First-principles data

K2TiFeO6 (potassium titanium iron oxide) (P4mm) by HISS -> largest atomic spin magnetic moment 2.753 μB
ClO4PU (Cmcm), (001)-oriented surface, 7.0 Å slab by r²SCAN -> largest atomic spin magnetic moment 1.630 μB
PrIrGe (praseodymium iridium germanide) (Pnma), (010)-oriented surface, 4.4 Å slab by GGA-PBEsol (remark: doubtful: the result may have an error that comes from the set-up or the analysis) -> largest atomic spin magnetic moment 2.105 μB
Sr2OsRhO6 (strontium osmium rhodium oxide) (R-3) by r²SCAN -> largest atomic spin magnetic moment 1.924 μB, median optical transition energy 2.357 eV
α-ferrous sulphate by r²SCAN -> largest atomic spin magnetic moment 3.538 μB [measured: ordered moment = 4.1 μB (CrVO4 type, for Fe)]
orthorhombic copper metagermanate (Pmma) by HSE03 (remark: not the ground state) -> largest atomic spin magnetic moment 0.750 μB
ScCoH3 (scandium cobalt hydride) (Cmcm), (100)-oriented surface, 3.4 Å slab by r²SCAN -> largest atomic spin magnetic moment 0.979 μB
BaFeLaO6Sr (F-43m) by GGA-PBEsol (remark: not the ground state) -> largest atomic spin magnetic moment 2.388 μB
Ag2Te3Mo3O16 (C2), neutral O vacancy (site 3 of 8), 24-atom cell by GGA-PBEsol (remark: doubtful: differences from other cells or methods may come from unequal k-meshes, smearings or other settings) -> largest atomic spin magnetic moment 0.465 μB
sodium manganese trichloride (R-3), (10-11)-oriented surface, 21.6 Å slab by GGA-PBEsol -> largest atomic spin magnetic moment 4.445 μB
Ca2FeMoO6 (calcium iron molybdenum oxide) (P21/c), (010)-oriented surface, 5.5 Å slab by GGA-PBEsol -> largest atomic spin magnetic moment 3.182 μB
Fe3Pt4Ni2 intermetallic (C2/m), (100)-oriented surface, 11.8 Å slab by r²SCAN (remark: doubtful: the result may have an error that comes from the set-up or the analysis) -> largest atomic spin magnetic moment 3.387 μB
ScCr2AlS6 (scandium chromium aluminum sulfide) (R3) by LDA -> largest atomic spin magnetic moment 2.667 μB
manganese(II) selenide (P63/mmc) by HSE (remark: not the ground state) -> largest atomic spin magnetic moment 4.392 μB
KFeAgF6 (potassium iron silver fluoride) (C2), (100)-oriented surface, 5.9 Å slab by HSE12 -> largest atomic spin magnetic moment 4.325 μB
BaCoO3 (Cmcm), (100) surface, 5.7 Å film by HSE -> largest atomic spin magnetic moment 2.174 μB
Cs2VF4 (cesium vanadium fluoride) (I4/mmm), (100)-oriented surface, 6.3 Å slab by HSE (remark: not the ground state) -> largest atomic spin magnetic moment 2.442 μB
Sn2TiO4 (tin titanium oxide) (P42/mbc), point defect As_Sn, on 1 of 8 sublattice sites by r²SCAN -> largest atomic spin magnetic moment 0.277 μB
Pb2HfRuO6 (lead hafnium ruthenium oxide) (I4/m), (100)-oriented surface, 5.6 Å slab by r²SCAN (remark: doubtful: the run may have ended in a false, metastable or unconverged electronic or spin state) -> largest atomic spin magnetic moment 0.010 μB
K2VBr6 (potassium vanadium bromide) (Fm-3m) by HSE -> largest atomic spin magnetic moment 1.107 μB
Ga5Al2Sb7 (gallium aluminum antimonide) (R3m), point defect V_Ga (q = 0) (site 4 of 5), 42 atoms per supercell by r²SCAN -> largest atomic spin magnetic moment 0.137 μB
Cu2MoCl6 (copper molybdenum chloride) (R-3), two-dimensional crystal, 1L by HSE06+D3(BJ) -> largest atomic spin magnetic moment 1.795 μB
Tl2CrF6 (thallium chromium fluoride) (P-3m1), (10-11)-oriented surface, 10.4 Å slab by HSE -> largest atomic spin magnetic moment 1.757 μB
MgCoO3 (magnesium cobalt oxide) (R-3), (0001)-oriented surface, 9.0 Å slab by optPBE-vdW -> largest atomic spin magnetic moment 0.674 μB
γ-manganese(IV) oxide (C2/m) by MS0 (remark: not the ground state) -> largest atomic spin magnetic moment 2.736 μB [measured: MnO2 (P42/mnm): ordered moment = 2.34 μB (for Mn)]
Sc2V2O7 (scandium vanadium oxide) (C2/m) by LDA -> largest atomic spin magnetic moment 1.045 μB
CrAlF6 (chromium aluminum fluoride) (R-3), (11-20)-oriented surface, 9.9 Å slab by GGA-PBEsol -> largest atomic spin magnetic moment 2.496 μB
KCr5Se8 (potassium chromium selenide) (C2/m) by r²SCAN -> largest atomic spin magnetic moment 3.069 μB
Pt3Se5Te5V2 (Cm) by HSE06+D3(BJ) -> largest atomic spin magnetic moment 1.492 μB
MnNi2S6 (C2/m), sheet, 2 layers by MS1 -> largest atomic spin magnetic moment 2.931 μB
BaNpP2O8 (C2/c) by r²SCAN -> largest atomic spin magnetic moment 3.023 μB
Ba2Bi2Se5 (barium bismuth selenide) (P-3m1), point defect Bi_Se (q = 0) (next to 6 Ba), 36 atoms per supercell by r²SCAN (remark: doubtful: differences from other cells or methods may come from unequal k-meshes, smearings or other settings) -> largest atomic spin magnetic moment 0.316 μB